First-principles data

Ca2Sc2Sb2P (I4/mmm) by MACE-MPA-0 (machine-learned potential) -> lowest q = 0 optical phonon frequency ν_opt (minus sign if imaginary) 78.39 1/cm
LaPt2Zn2 (I4/mmm) by DFT-HSE06 -> DOS within ~0.4 eV of E_F 0.372 states/eV per atom
β-lanthanum disulfide by HISS -> computed largest energy gap near the Fermi level 1.617 eV, computed HOMO-LUMO gap 1.617 eV
Sr2Cu2ZnO2S2 (I4/mmm) by r2SCAN+D3(BJ)-ATM -> computed energy band gap 1.32 eV [experimental value: band gap 2.7 eV]
La2FeSnO6 (R-3) by HSE12s (remark: not the ground state; doubtful) -> computed largest energy gap near the Fermi level 3.426 eV
(11-20)-oriented Ru2Co3Ni2 surface (R3m), film thickness 5.1 Å by PET-OMat-S (machine-learned potential) -> surface energy per unit area 2.40 J/m²
Bi2Sb2S3Se3, neutral S-on-Bi antisite (3-fold site) in a sheet, 30-atom cell by HISS -> computed largest energy gap near the Fermi level 1.509 eV, computed HOMO-LUMO gap 1.509 eV, total magnetic moment per cell 1 Bohr magnetons, maximum spin magnetic moment on a single atom 0.284 Bohr magnetons
(100)-oriented dihafnium silicide surface (I4/mcm), film thickness 9.8 Å by DFT (LDA) (remark: doubtful: it includes the strain energy of another functional's geometry) -> surface energy per unit area 3.02 J/m²
yttrium monosilicide (Cmcm) by DFT (LDA) -> average volume per atom 20.5 Å3/atom
(010)-oriented Zn3STe2 surface (Imm2), film thickness 12.4 Å by SevenNet-0+D3(BJ) (machine-learned potential) -> surface energy per unit area 0.38 J/m²
Pd10Au2InBi3 (Pmmm) by DFT-PBEsol -> E_f -0.24 eV per atom
Nb2CrMn (Fm-3m) by DFT-PBEsol -> DOS within ~0.2 eV of E_F 0.786 states/eV per atom, avg. Fermi velocity v_F 4.040 10⁵ m/s
Sc2Ag6As4O15N (Cm) by r2SCAN+rVV10 -> maximum spin magnetic moment on a single atom 0.638 Bohr magnetons
MoSiC2 (R3m) by DFT-r2SCAN -> unit-cell edge length a 3.106 Å, unit-cell edge length c 16.69 Å, D_calc 5.290 g/cm^3, average nearest-neighbor distance 1.929 Å, minimum atomic pair distance r_min 1.872 Å
Ga6As5Sb (Pm), neutral arsenic vacancy (site 2 of 5), 48-atom cell, μ_i = μ_i(pure element) by DFT (LDA) (remark: doubtful: it includes the strain energy of another functional's geometry) -> defect formation energy 3.29 eV
TiNbW2Al12 (Pmmm), neutral titanium on the aluminum site (site 4 of 6), 32-atom cell, μ_i = μ_i(pure element) by DFT-HSE06 (remark: doubtful: it includes the strain energy of another functional's geometry) -> defect formation energy 0.44 eV